Relaxed structures from a DFT study of Rh on Sc's site in Sc2O3 (Ia-3)

They can include metastable forms and reference structures, such as a clean host or a free molecule. Learned potentials proposed many of the starting structures, and made any amorphous part.

A periodic cell (O96RhSc63, charge +1, atomic moments summing to 1 μB), relaxed in r2SCAN:
160
Lattice="-9.8336 -9.8336 0 -9.8336 0 -9.8336 0 -9.8336 -9.8336" pbc="T T T"
O -11.17 -11.057 -18.815
O -13.806 -13.349 -18.386
O -16.042 -15.689 -18.271
Sc -12.639 -14.743 -17.211
Sc -11.935 -9.823 -17.196
Sc -14.754 -12.291 -16.859
Sc -9.813 -7.374 -16.857
O -13.458 -10.771 -16.151
O -16.041 -13.811 -16.145
O -10.772 -11.222 -16.072
O -8.541 -8.901 -16.144
O -15.687 -18.271 -16.045
O -13.81 -16.142 -16.045
O -18.271 -16.042 -15.688
O -13.358 -13.462 -15.695
O -11.226 -8.544 -15.706
Sc -12.293 -16.858 -14.756
Sc -14.749 -14.75 -14.752
Sc -12.292 -11.943 -14.759
Sc -17.21 -12.644 -14.75
Sc -9.829 -9.836 -14.749
Sc -7.373 -7.728 -14.743
O -13.348 -18.385 -13.807
O -16.14 -16.043 -13.814
O -11.229 -13.465 -13.815
O -8.444 -11.126 -13.812
O -13.355 -8.547 -13.816
O -10.768 -16.156 -13.455
O -15.691 -13.36 -13.466
O -13.809 -11.23 -13.469
O -8.897 -8.442 -13.464
O -10.77 -6.311 -13.463
O -13.46 -15.694 -13.362
O -18.382 -13.808 -13.351
O -8.549 -13.818 -13.354
O -11.12 -10.774 -13.371
O -6.202 -8.897 -13.357
Sc -14.744 -17.211 -12.64
Sc -9.835 -12.295 -12.641
Sc -16.856 -14.757 -12.297
Sc -11.943 -14.754 -12.296
Sc -2.816 -9.863 -12.294
Sc -12.639 -9.835 -12.297
Sc -7.728 -9.834 -12.29
Sc -11.938 -4.925 -12.296
Sc -9.849 -17.209 -11.926
Sc -14.745 -12.298 -11.95
Sc -4.929 -12.295 -11.937
Sc -9.832 -7.376 -11.939
O -8.548 -15.734 -11.229
O -13.462 -13.816 -11.229
O -16.047 -10.777 -11.236
O -6.204 -10.768 -11.224
O -11.121 -8.895 -11.23
O -8.542 -5.853 -11.223
O -11.09 -18.803 -11.146
O -10.771 -13.369 -11.123
O -18.765 -11.19 -11.101
O -8.896 -11.228 -11.123
O -13.811 -8.445 -11.126
O -3.947 -8.441 -11.121
O -5.851 -6.316 -11.12
O -10.769 -3.528 -11.127
O -11.232 -16.061 -10.776
O -16.146 -13.462 -10.778
O -6.314 -13.466 -10.77
O -13.361 -11.123 -10.776
O -3.526 -11.126 -10.763
O -8.439 -8.544 -10.772
O -11.223 -6.203 -10.768
Sc -17.197 -11.938 -9.855
Sc -12.294 -2.816 -9.864
Sc -7.373 -16.851 -9.805
Sc -9.839 -14.751 -9.831
Sc -12.293 -12.643 -9.835
Sc -7.379 -11.939 -9.832
Sc -14.746 -9.835 -9.839
Sc -9.834 -9.834 -9.834
Sc -4.922 -9.832 -9.828
Sc -12.289 -7.728 -9.836
Sc -2.47 -7.729 -9.813
Sc -7.375 -7.024 -9.833
Sc -9.829 -4.916 -9.837
Sc -4.917 -4.917 -9.834
O -8.445 -13.464 -8.9
O -11.229 -11.123 -8.896
O -16.142 -8.541 -8.905
O -6.306 -8.543 -8.892
O -13.354 -6.201 -8.898
O -3.522 -6.205 -8.89
O -8.436 -3.606 -8.892
O -0.903 -8.477 -8.567
O -8.898 -16.14 -8.541
O -13.817 -13.351 -8.548
O -15.721 -11.226 -8.547
O -5.857 -11.222 -8.543
O -10.771 -8.439 -8.545
O -8.897 -6.298 -8.545
O -8.577 -0.864 -8.522
O -11.126 -13.814 -8.445
O -8.546 -10.772 -8.438
O -13.463 -8.899 -8.444
O -3.621 -8.89 -8.432
O -6.206 -5.851 -8.439
O -11.12 -3.933 -8.439
Sc -9.837 -12.291 -7.729
Sc -14.739 -7.372 -7.731
Sc -4.923 -7.369 -7.719
Sc -9.819 -2.458 -7.743
Sc -7.73 -14.742 -7.372
Sc -16.852 -9.804 -7.374
Sc -11.94 -9.833 -7.378
Sc -7.029 -9.832 -7.371
Sc -7.725 -4.913 -7.372
Sc -2.812 -4.91 -7.371
Sc -9.832 -7.373 -7.027
Sc -4.924 -2.456 -7.028
O -13.465 -10.771 -6.311
O -8.547 -8.893 -6.297
O -1.286 -5.859 -6.317
O -11.119 -5.849 -6.314
O -6.207 -3.973 -6.306
O -8.897 -13.356 -6.205
O -10.77 -11.225 -6.204
O -5.859 -8.436 -6.2
O -3.977 -6.306 -6.202
O -8.9 -3.511 -6.213
O -6.313 -11.12 -5.852
O -11.224 -8.541 -5.856
O -8.439 -6.202 -5.853
O -3.528 -3.624 -5.854
O -6.32 -1.283 -5.861
Sc -12.295 -11.939 -4.925
Sc -9.839 -9.831 -4.919
Sc -4.917 -9.833 -4.917
Sc -7.376 -7.723 -4.909
Sc -2.458 -7.023 -4.918
Sc -9.834 -4.917 -4.917
Sc -4.919 -4.917 -4.916
Sc 0 -4.917 -4.917
Sc -7.375 -2.809 -4.912
Sc -4.917 0 -4.917
O -8.441 -11.123 -3.962
O -6.309 -6.205 -3.973
O -1.397 -3.625 -3.98
O -8.896 -8.445 -3.596
O -5.858 -3.525 -3.623
O -3.981 -1.396 -3.623
O -11.127 -10.765 -3.524
O -6.21 -8.896 -3.517
O -3.627 -5.856 -3.523
Sc -9.855 -12.293 -2.812
Sc -4.914 -7.376 -2.809
Sc -7.733 -9.844 -2.472
Sc -7.029 -4.924 -2.457
O -3.626 -3.978 -1.397
O -5.862 -6.319 -1.282
O -8.498 -8.61 -0.853
Sc -4.917 -4.917 0
Rh 0 0 0

A periodic cell (O96RhSc63, charge -4), relaxed in r2SCAN:
160
Lattice="-9.8336 -9.8336 0 -9.8336 0 -9.8336 0 -9.8336 -9.8336" pbc="T T T"
Sc -14.74 -14.738 -19.662
O -11.367 -11.295 -18.497
O -13.831 -13.372 -18.369
O -16.015 -15.668 -18.247
Sc -11.928 -9.765 -17.312
Sc -12.643 -14.74 -17.228
Sc -14.732 -12.284 -16.861
Sc -9.853 -7.357 -16.846
O -16.035 -13.803 -16.121
O -13.456 -10.762 -16.139
O -8.538 -8.873 -16.135
O -15.681 -18.265 -16.014
O -13.81 -16.135 -16.022
O -10.739 -11.226 -15.989
O -18.261 -16.004 -15.656
O -13.347 -13.454 -15.683
O -11.213 -8.537 -15.62
Sc -9.848 -14.746 -14.764
Sc -12.28 -11.911 -14.773
Sc -9.838 -9.829 -14.773
Sc -7.377 -7.718 -14.75
Sc -12.289 -16.872 -14.708
Sc -14.742 -14.743 -14.736
Sc -17.237 -12.631 -14.723
Sc -4.91 -9.839 -14.726
O -13.405 -18.369 -13.853
O -16.14 -16.03 -13.806
O -11.231 -13.443 -13.814
O -8.443 -11.133 -13.809
O -13.366 -8.548 -13.806
O -10.747 -16.093 -13.475
O -13.813 -11.227 -13.457
O -8.902 -8.432 -13.459
O -10.78 -6.316 -13.458
O -8.554 -13.814 -13.366
O -15.692 -13.345 -13.448
O -6.234 -8.905 -13.356
O -13.452 -15.688 -13.335
O -18.391 -13.804 -13.344
O -11.124 -10.761 -13.341
Sc -9.846 -12.295 -12.653
Sc -14.744 -17.246 -12.648
Sc -11.917 -14.755 -12.275
Sc -16.869 -14.727 -12.281
Sc -12.655 -9.84 -12.296
Sc -7.758 -9.838 -12.299
Sc -11.957 -4.934 -12.298
Sc -2.787 -9.953 -12.166
Sc -9.738 -17.185 -11.974
Sc -14.758 -12.282 -11.921
Sc -4.979 -12.31 -11.947
Sc -9.848 -7.384 -11.944
O -11.222 -18.407 -11.68
O -8.518 -15.576 -11.181
O -13.456 -13.807 -11.228
O -18.527 -11.39 -11.2
O -6.294 -10.783 -11.236
O -15.983 -10.746 -11.217
O -11.136 -8.91 -11.226
O -8.55 -5.885 -11.246
O -10.773 -13.331 -11.114
O -8.939 -11.228 -11.121
O -4.09 -8.507 -11.135
O -13.813 -8.436 -11.124
O -5.866 -6.312 -11.129
O -10.767 -3.62 -11.147
O -11.204 -15.974 -10.754
O -16.125 -13.462 -10.759
O -6.337 -13.467 -10.768
O -13.34 -11.119 -10.766
O -8.465 -8.555 -10.773
O -11.245 -6.246 -10.783
O -3.778 -11.256 -10.706
Rh -1.09 -10.091 -10.277
Sc -2.413 -7.808 -9.929
Sc -12.257 -2.761 -9.917
Sc -7.374 -16.855 -9.84
Sc -9.839 -14.764 -9.813
Sc -12.301 -12.651 -9.833
Sc -17.242 -11.93 -9.795
Sc -7.405 -11.944 -9.834
Sc -4.952 -9.852 -9.826
Sc -14.763 -9.826 -9.822
Sc -9.853 -9.838 -9.833
Sc -12.307 -7.734 -9.833
Sc -7.384 -7.032 -9.846
Sc -9.851 -4.936 -9.838
Sc -4.915 -4.936 -9.845
O -8.444 -13.45 -8.868
O -11.246 -11.122 -8.901
O -6.376 -8.554 -8.89
O -16.137 -8.534 -8.87
O -13.36 -6.216 -8.894
O -3.556 -6.223 -8.918
O -8.443 -3.696 -8.921
O -8.904 -6.352 -8.553
O -8.867 -16.124 -8.521
O -13.816 -13.374 -8.548
O -5.914 -11.253 -8.527
O -15.613 -11.205 -8.534
O -10.785 -8.445 -8.55
O -6.227 -5.859 -8.46
O -11.124 -4.068 -8.473
O -11.136 -13.803 -8.427
O -8.574 -10.77 -8.444
O -13.462 -8.886 -8.428
O -3.737 -8.92 -8.409
O -1.123 -8.17 -8.411
O -8.431 -1.123 -8.257
Sc -4.924 -7.392 -7.756
Sc -9.848 -12.295 -7.724
Sc -14.759 -7.371 -7.705
Sc -9.828 -2.45 -7.733
Sc -7.719 -14.746 -7.359
Sc -16.873 -9.856 -7.376
Sc -11.952 -9.837 -7.371
Sc -7.04 -9.844 -7.37
Sc -2.821 -4.962 -7.402
Sc -7.746 -4.934 -7.396
Sc -9.847 -7.378 -7.023
Sc -4.921 -2.465 -7.024
O -13.468 -10.781 -6.312
O -8.563 -8.901 -6.345
O -11.131 -5.861 -6.308
O -1.302 -5.82 -6.278
O -6.218 -3.995 -6.333
O -8.903 -13.344 -6.198
O -10.791 -11.232 -6.238
O -5.865 -8.451 -6.217
O -3.991 -6.336 -6.218
O -8.9 -3.553 -6.21
O -11.246 -8.541 -5.875
O -8.448 -6.219 -5.864
O -3.542 -3.656 -5.872
O -6.313 -11.125 -5.845
O -6.302 -1.306 -5.84
Sc -12.307 -11.953 -4.921
Sc -9.859 -9.834 -4.909
Sc -4.915 -9.839 -4.93
Sc -7.385 -7.755 -4.929
Sc -2.459 -7.028 -4.922
Sc -4.93 -4.937 -4.934
Sc -0.006 -4.888 -4.888
Sc -7.394 -2.82 -4.943
O -8.487 -11.116 -4.026
O -6.331 -6.226 -3.986
O -1.431 -3.64 -3.977
O -8.893 -8.436 -3.702
O -5.887 -3.555 -3.66
O -11.166 -10.779 -3.63
O -4.008 -1.443 -3.629
O -6.203 -8.918 -3.547
O -3.651 -5.876 -3.543
Sc -4.949 -7.396 -2.813
Sc -9.903 -12.198 -2.723
Sc -7.024 -4.92 -2.459
Sc -7.746 -9.852 -2.407
O -3.654 -4.021 -1.431
O -5.832 -6.293 -1.295
O -8.226 -8.399 -1.133

A periodic cell (O96RhSc63, charge -3, atomic moments summing to 1 μB), relaxed in r2SCAN:
160
Lattice="-9.8336 -9.8336 0 -9.8336 0 -9.8336 0 -9.8336 -9.8336" pbc="T T T"
Sc -14.748 -14.749 -19.661
O -11.458 -11.272 -18.47
O -13.834 -13.381 -18.371
O -16.022 -15.676 -18.25
Sc -12.647 -14.749 -17.225
Sc -11.945 -9.767 -17.211
Sc -14.73 -12.289 -16.858
Sc -9.848 -7.369 -16.849
O -16.032 -13.806 -16.126
O -13.462 -10.759 -16.115
O -8.542 -8.879 -16.125
O -15.681 -18.272 -16.015
O -13.81 -16.143 -16.025
O -10.75 -11.22 -15.973
O -18.259 -16.015 -15.658
O -13.346 -13.458 -15.683
O -11.21 -8.536 -15.602
Sc -12.287 -16.871 -14.721
Sc -14.742 -14.748 -14.737
Sc -17.226 -12.636 -14.729
Sc -12.286 -11.924 -14.747
Sc -9.83 -9.831 -14.748
Sc -7.371 -7.724 -14.745
Sc -9.834 -4.9 -14.728
O -13.375 -18.383 -13.831
O -16.132 -16.039 -13.803
O -11.229 -13.452 -13.808
O -8.437 -11.132 -13.803
O -13.366 -8.548 -13.804
O -10.755 -16.104 -13.476
O -10.775 -6.318 -13.455
O -8.549 -13.816 -13.371
O -15.69 -13.353 -13.449
O -13.819 -11.229 -13.446
O -8.89 -8.436 -13.449
O -13.452 -15.695 -13.339
O -18.386 -13.805 -13.34
O -11.124 -10.77 -13.327
O -6.215 -8.905 -13.348
Sc -14.732 -17.243 -12.638
Sc -9.84 -12.3 -12.645
Sc -11.926 -14.755 -12.277
Sc -16.864 -14.738 -12.281
Sc -12.659 -9.841 -12.287
Sc -7.741 -9.841 -12.291
Sc -11.949 -4.938 -12.299
Sc -2.775 -9.929 -12.209
Sc -9.739 -17.172 -11.977
Sc -14.771 -12.285 -11.916
Sc -4.955 -12.307 -11.947
Sc -9.844 -7.389 -11.938
O -11.151 -18.488 -11.571
O -8.522 -15.577 -11.187
O -13.464 -13.81 -11.228
O -18.63 -11.274 -11.181
O -16.018 -10.756 -11.219
O -6.261 -10.783 -11.232
O -11.134 -8.913 -11.223
O -8.544 -5.888 -11.242
O -10.758 -3.622 -11.153
O -10.777 -13.337 -11.113
O -8.919 -11.234 -11.118
O -4.017 -8.501 -11.127
O -13.82 -8.44 -11.122
O -5.856 -6.32 -11.124
O -11.203 -15.992 -10.761
O -16.149 -13.46 -10.757
O -6.323 -13.463 -10.771
O -13.357 -11.122 -10.758
O -8.456 -8.559 -10.767
O -11.244 -6.247 -10.78
O -3.693 -11.213 -10.737
Rh -0.928 -10.258 -10.278
Sc -2.385 -7.785 -9.893
Sc -12.266 -2.806 -9.902
Sc -7.382 -16.859 -9.843
Sc -9.835 -14.756 -9.814
Sc -12.303 -12.65 -9.832
Sc -17.277 -11.905 -9.804
Sc -7.391 -11.946 -9.831
Sc -4.935 -9.852 -9.831
Sc -14.775 -9.83 -9.824
Sc -9.846 -9.842 -9.832
Sc -12.307 -7.739 -9.833
Sc -7.379 -7.036 -9.842
Sc -9.846 -4.941 -9.84
Sc -4.919 -4.931 -9.842
O -8.438 -13.455 -8.872
O -11.239 -11.125 -8.902
O -6.347 -8.556 -8.898
O -16.15 -8.541 -8.871
O -13.363 -6.221 -8.894
O -3.536 -6.229 -8.927
O -8.458 -3.679 -8.924
O -10.783 -8.447 -8.55
O -8.896 -6.347 -8.553
O -8.88 -16.131 -8.524
O -13.818 -13.375 -8.548
O -15.648 -11.215 -8.542
O -5.889 -11.248 -8.533
O -6.216 -5.863 -8.451
O -11.131 -4.057 -8.477
O -11.133 -13.805 -8.428
O -8.561 -10.774 -8.443
O -13.468 -8.896 -8.431
O -3.695 -8.928 -8.429
O -1.111 -8.239 -8.408
O -8.47 -1.114 -8.261
Sc -4.912 -7.395 -7.759
Sc -9.841 -12.297 -7.725
Sc -14.763 -7.38 -7.71
Sc -9.856 -2.448 -7.716
Sc -7.72 -14.752 -7.36
Sc -16.887 -9.859 -7.374
Sc -11.95 -9.839 -7.376
Sc -7.029 -9.844 -7.375
Sc -2.816 -4.955 -7.398
Sc -7.744 -4.923 -7.401
Sc -9.843 -7.38 -7.028
Sc -4.926 -2.463 -7.031
O -13.467 -10.783 -6.316
O -8.553 -8.898 -6.348
O -11.129 -5.862 -6.313
O -1.298 -5.83 -6.282
O -6.22 -3.99 -6.33
O -8.899 -13.35 -6.198
O -10.785 -11.234 -6.236
O -5.855 -8.451 -6.221
O -3.986 -6.332 -6.222
O -8.908 -3.544 -6.215
O -11.24 -8.544 -5.875
O -8.445 -6.211 -5.869
O -3.539 -3.652 -5.874
O -6.312 -11.127 -5.85
O -6.301 -1.303 -5.84
Sc -12.299 -11.956 -4.93
Sc -9.843 -9.837 -4.923
Sc -4.924 -9.839 -4.915
Sc -7.378 -7.741 -4.939
Sc -2.461 -7.022 -4.912
Sc -9.845 -4.914 -4.931
Sc -4.929 -4.932 -4.936
Sc -7.392 -2.817 -4.942
Sc -4.907 -0.005 -4.9
O -8.473 -11.121 -4.019
O -6.326 -6.216 -3.987
O -1.422 -3.641 -3.982
O -8.896 -8.428 -3.709
O -5.875 -3.541 -3.655
O -11.149 -10.781 -3.618
O -3.989 -1.431 -3.631
O -6.206 -8.904 -3.547
O -3.648 -5.87 -3.541
Sc -9.883 -12.225 -2.755
Sc -4.944 -7.39 -2.812
Sc -7.019 -4.914 -2.46
Sc -7.746 -9.824 -2.427
O -3.647 -4.015 -1.422
O -5.839 -6.296 -1.295
O -8.255 -8.397 -1.131

A periodic cell (O48RhSc31, charge +3, net moment 3 μB), relaxed in HSE06 with forces of up to 0.13 eV/Å left:
80
Lattice="0 0 -9.8336 0 9.8336 0 9.8336 0 0" pbc="T T T"
Sc 2.491 2.841 -9.776
O 8.542 8.638 -9.068
O 3.554 1.305 -8.9
O 6.318 3.623 -8.901
O 1.382 6.261 -8.888
O 9.068 1.289 -8.641
O 5.856 6.317 -8.56
O 6.26 0.947 -8.454
O 0.936 3.554 -8.531
O 8.538 5.923 -8.455
O 3.91 8.454 -8.541
O 1.195 9.064 -8.546
O 3.626 3.98 -8.439
Sc 4.94 2.479 -7.712
Sc 0.001 7.33 -7.715
Sc 2.121 4.941 -7.357
Sc 7.03 4.934 -7.371
Sc 2.84 0.061 -7.343
Sc 7.71 9.831 -7.333
Sc 0.059 2.494 -6.994
Sc 4.896 7.366 -7.032
O 1.304 0.937 -6.281
O 8.557 3.977 -6.318
O 3.618 5.869 -6.296
O 8.884 8.451 -6.264
O 6.209 8.898 -6.323
O 3.979 1.398 -6.208
O 5.869 3.54 -6.216
O 0.933 6.32 -6.213
O 8.454 1.293 -5.926
O 1.397 3.627 -5.855
O 6.293 6.213 -5.873
O 3.516 8.559 -5.859
Sc 0 -0.001 -4.918
Sc 4.916 0 -4.919
Sc 2.477 2.123 -4.894
Sc 7.366 2.802 -4.939
Sc -0.001 4.916 -4.919
Sc 4.916 4.917 -4.92
Sc 2.465 7.03 -4.902
Sc 7.353 7.71 -4.944
O 6.316 1.275 -3.979
O 3.541 3.62 -3.966
O 8.434 6.206 -3.984
O 1.379 8.538 -3.912
O 0.946 1.383 -3.575
O 8.896 3.513 -3.626
O 3.962 6.292 -3.621
O 5.851 8.435 -3.631
O 8.526 8.897 -3.557
O 3.623 0.935 -3.517
O 6.213 3.963 -3.543
O 1.274 5.857 -3.52
Sc 4.935 2.465 -2.805
Sc 9.771 7.34 -2.846
Sc 2.12 0.004 -2.508
Sc 2.799 4.896 -2.469
Sc 7.71 4.893 -2.481
Sc 6.989 9.772 -2.495
Sc 9.831 2.504 -2.124
Sc 4.892 7.356 -2.125
O 1.292 3.911 -1.38
O 6.204 5.852 -1.401
O 3.569 8.885 -1.386
O 8.636 0.768 -1.292
O 5.922 1.38 -1.295
O 3.976 3.518 -1.277
O 8.896 6.279 -1.308
O 0.764 8.544 -1.198
O 8.449 3.572 -0.951
O 3.513 6.209 -0.939
O 6.279 8.528 -0.938
O 1.288 1.194 -0.771
Sc 7.34 6.99 -0.063
Rh 9.832 0 -0.002
Sc 7.329 2.121 0
Sc 4.917 4.917 -0.001
Sc 9.831 4.917 -0.002
Sc 2.503 7.712 -0.004
Sc 4.915 9.832 -0.004

A periodic cell (O48RhSc31, charge +2, net moment 2 μB), relaxed in HSE06:
80
Lattice="0 0 -9.8336 0 9.8336 0 9.8336 0 0" pbc="T T T"
Sc 7.348 2.104 -9.83
Sc 2.477 2.827 -9.787
O 8.536 8.616 -9.025
O 3.55 1.302 -8.898
O 6.319 3.623 -8.899
O 1.385 6.246 -8.893
O 9.017 1.3 -8.615
O 5.858 6.317 -8.558
O 0.937 3.552 -8.533
O 8.54 5.911 -8.455
O 3.922 8.451 -8.543
O 1.22 9.018 -8.538
O 6.245 0.943 -8.449
O 3.624 3.979 -8.441
Sc 4.934 2.473 -7.72
Sc 0.006 7.35 -7.731
Sc 2.825 0.047 -7.358
Sc 2.116 4.935 -7.362
Sc 7.026 4.932 -7.373
Sc 7.728 9.829 -7.352
Sc 0.047 2.476 -7.009
Sc 4.901 7.371 -7.03
O 1.302 0.937 -6.284
O 8.554 3.974 -6.321
O 3.621 5.867 -6.299
O 8.889 8.448 -6.25
O 6.21 8.897 -6.322
O 3.978 1.394 -6.211
O 5.866 3.537 -6.215
O 0.935 6.32 -6.214
O 8.449 1.293 -5.913
O 1.393 3.626 -5.857
O 6.295 6.212 -5.869
O 3.515 8.555 -5.862
Sc 4.915 0 -4.919
Sc 9.832 0 -4.92
Sc 2.472 2.116 -4.901
Sc 7.37 2.807 -4.933
Sc 4.915 4.916 -4.919
Sc 9.832 4.916 -4.919
Sc 2.462 7.027 -4.904
Sc 7.359 7.717 -4.938
O 6.316 1.278 -3.977
O 3.535 3.621 -3.969
O 8.438 6.208 -3.981
O 1.381 8.54 -3.926
O 0.942 1.385 -3.588
O 8.896 3.513 -3.624
O 3.966 6.297 -3.624
O 5.854 8.439 -3.628
O 8.53 8.895 -3.555
O 3.62 0.936 -3.516
O 6.211 3.966 -3.539
O 1.277 5.858 -3.518
Sc 4.93 2.463 -2.809
Sc 9.785 7.356 -2.829
Sc 2.103 0.003 -2.486
Sc 2.806 4.902 -2.465
Sc 7.716 4.897 -2.476
Sc 7.006 9.785 -2.48
Sc 9.825 2.483 -2.107
Sc 4.897 7.36 -2.119
O 1.293 3.921 -1.385
O 6.207 5.854 -1.397
O 3.587 8.89 -1.388
O 8.611 0.815 -1.301
O 5.909 1.382 -1.296
O 3.973 3.515 -1.28
O 8.894 6.281 -1.305
O 0.814 8.533 -1.223
O 8.446 3.587 -0.945
O 3.513 6.211 -0.939
O 6.281 8.531 -0.941
O 1.296 1.218 -0.813
Sc 7.354 7.007 -0.051
Sc 4.916 0 -0.002
Rh 9.832 0 -0.003
Sc 0 4.916 -0.003
Sc 4.915 4.916 -0.003
Sc 2.482 7.728 -0.009

A periodic cell (O48RhSc31, charge +1, net moment 1 μB), relaxed in HSE06 with forces of up to 0.11 eV/Å left:
80
Lattice="0 0 -9.8336 0 9.8336 0 9.8336 0 0" pbc="T T T"
Sc 7.366 2.099 -9.816
Sc 2.461 2.818 -9.801
O 8.515 8.611 -8.993
O 3.538 1.299 -8.899
O 6.311 3.627 -8.893
O 1.387 6.232 -8.895
O 8.939 1.347 -8.571
O 5.859 6.32 -8.554
O 0.938 3.548 -8.537
O 8.542 5.903 -8.451
O 3.937 8.452 -8.545
O 1.248 8.981 -8.537
O 6.219 0.942 -8.445
O 3.622 3.977 -8.445
Sc 4.926 2.468 -7.722
Sc 0.011 7.373 -7.749
Sc 2.815 0.034 -7.37
Sc 7.738 0.011 -7.368
Sc 2.108 4.929 -7.369
Sc 7.024 4.929 -7.377
Sc 0.022 2.463 -7.023
Sc 4.904 7.377 -7.029
O 1.296 0.939 -6.29
O 8.547 3.978 -6.316
O 3.621 5.862 -6.304
O 6.208 8.896 -6.319
O 3.972 1.393 -6.211
O 5.861 3.535 -6.212
O 0.936 6.318 -6.217
O 8.893 8.45 -6.246
O 8.45 1.294 -5.88
O 1.391 3.625 -5.857
O 6.298 6.212 -5.867
O 3.516 8.551 -5.863
Sc -0.001 -0.001 -4.919
Sc 4.916 0 -4.919
Sc 2.463 2.108 -4.902
Sc 7.373 2.809 -4.927
Sc 4.916 4.917 -4.92
Sc 9.833 4.916 -4.919
Sc 2.459 7.024 -4.912
Sc 7.368 7.725 -4.936
O 6.315 1.282 -3.975
O 3.534 3.621 -3.972
O 8.44 6.208 -3.982
O 1.382 8.538 -3.958
O 0.938 1.384 -3.592
O 8.895 3.514 -3.621
O 3.97 6.298 -3.626
O 5.858 8.44 -3.628
O 3.623 0.937 -3.52
O 6.209 3.97 -3.535
O 1.284 5.856 -3.522
O 8.535 8.894 -3.548
Sc 4.927 2.455 -2.808
Sc 9.809 7.37 -2.816
Sc 2.806 4.903 -2.462
Sc 7.723 4.904 -2.469
Sc 2.093 9.822 -2.471
Sc 7.015 9.799 -2.469
Sc 9.82 2.46 -2.09
Sc 4.906 7.365 -2.116
O 1.289 3.93 -1.387
O 6.208 5.856 -1.395
O 3.611 8.891 -1.395
O 8.583 0.851 -1.302
O 5.894 1.381 -1.293
O 3.972 3.514 -1.283
O 8.894 6.285 -1.302
O 0.892 8.487 -1.267
O 8.444 3.6 -0.944
O 3.52 6.205 -0.946
O 6.294 8.533 -0.939
O 1.317 1.221 -0.846
Sc 4.915 -0.001 -0.003
Rh 9.833 0.001 -0.002
Sc 4.916 4.917 -0.002
Sc 9.832 4.917 -0.002
Sc 7.37 7.013 -0.038
Sc 2.466 7.734 -0.022

A periodic cell (O48RhSc31), relaxed in HSE06:
80
Lattice="0 0 -9.8336 0 9.8336 0 9.8336 0 0" pbc="T T T"
Sc 7.384 2.086 -9.829
Sc 2.451 2.801 -9.82
O 3.537 1.295 -8.895
O 6.31 3.624 -8.896
O 1.389 6.216 -8.897
O 8.471 8.559 -8.918
O 8.916 1.361 -8.562
O 0.937 3.537 -8.541
O 8.538 5.871 -8.454
O 5.859 6.314 -8.55
O 3.961 8.449 -8.544
O 1.274 8.917 -8.474
O 6.216 0.938 -8.444
O 3.623 3.976 -8.443
Sc 0.006 7.386 -7.75
Sc 4.923 2.461 -7.729
Sc 2.802 0.014 -7.385
Sc 2.106 4.924 -7.376
Sc 7.024 4.922 -7.382
Sc 7.746 9.826 -7.388
Sc 0.015 2.449 -7.033
Sc 4.91 7.379 -7.029
O 1.296 0.939 -6.298
O 8.546 3.972 -6.319
O 3.623 5.86 -6.306
O 6.209 8.893 -6.314
O 3.977 1.392 -6.211
O 5.86 3.531 -6.212
O 0.938 6.311 -6.214
O 8.895 8.442 -6.219
O 8.448 1.293 -5.874
O 1.391 3.624 -5.86
O 6.301 6.209 -5.862
O 3.518 8.546 -5.863
Sc 0 0 -4.921
Sc 4.915 -0.001 -4.919
Sc 2.461 2.106 -4.912
Sc 7.378 2.807 -4.924
Sc -0.001 4.916 -4.92
Sc 4.914 4.916 -4.919
Sc 2.453 7.026 -4.915
Sc 7.371 7.726 -4.927
O 6.312 1.287 -3.976
O 3.528 3.624 -3.975
O 8.44 6.207 -3.979
O 1.383 8.541 -3.966
O 0.938 1.39 -3.619
O 8.893 3.521 -3.625
O 3.971 6.303 -3.627
O 5.856 8.44 -3.628
O 3.622 0.939 -3.523
O 6.209 3.972 -3.533
O 1.285 5.861 -3.521
O 8.537 8.894 -3.541
Sc 4.92 2.454 -2.81
Sc 9.817 7.383 -2.805
Sc 2.807 4.912 -2.456
Sc 7.726 4.909 -2.463
Sc 7.03 9.818 -2.454
Sc 2.084 0.006 -2.448
Sc 9.825 2.447 -2.088
Sc 4.908 7.372 -2.11
O 8.557 0.917 -1.365
O 1.292 3.96 -1.386
O 6.208 5.857 -1.395
O 3.616 8.895 -1.392
O 5.87 1.385 -1.295
O 3.971 3.518 -1.289
O 8.892 6.297 -1.298
O 0.915 8.471 -1.276
O 1.361 1.275 -0.918
O 8.441 3.617 -0.94
O 3.52 6.211 -0.942
O 6.294 8.539 -0.944
Sc 4.916 0 -0.002
Rh 9.832 -0.001 -0.004
Sc -0.001 4.917 -0.003
Sc 4.915 4.917 -0.004
Sc 7.381 7.033 -0.018
Sc 2.447 7.746 -0.009
